Calculated properties

When orthorhombic TiSnS4 [P222_1, #17] is calculated with SOGGA, the calculated smallest direct gap is 1.561 eV.
We ran HSE06 hybrid DFT on rhombohedral MgGeO3 [R32, #155] (at the lattice parameters of MgSiO3) and found that its calculated smallest direct gap is 6.261 eV. Measurements on unstrained MgGeO3 (Pbca) find an optical gap of 5.68 eV (polycrystal, 295 K, diffuse reflectance).
We ran PBE0-1/3+SOC on rhombohedral CsAuF6 [R-3m, #166] and found that its calculated smallest direct gap is 6.487 eV.
We ran HSE06 hybrid DFT on trigonal Sc2YAlN4 [P3m1, #156] (at the lattice parameters of Sc2InAlN4) and found that its calculated smallest direct gap is 4.094 eV.
We ran WC on rhombohedral Li2TlAsI6 [R-3, #148] and found that its calculated smallest direct gap is 1.887 eV.
We ran RS-DDH on rhombohedral Cs2AuCl [R3m, #160] and found that its calculated smallest direct gap is 4.686 eV.
We ran DFT-LDA on InNbO4 [C2/m] (on the lattice of GaNbO4) and found that its calculated smallest direct gap is 3.835 eV.
When tetragonal In4N2PAs [I-4, #82] ((001) plane strained biaxially by +1.5%) is calculated with HSE06 hybrid DFT, the calculated smallest direct gap is 0.272 eV, the strain energy is 3.171 meV atom⁻¹ and the ⟨σ∥⟩ (tension positive) is 1.588 GPa.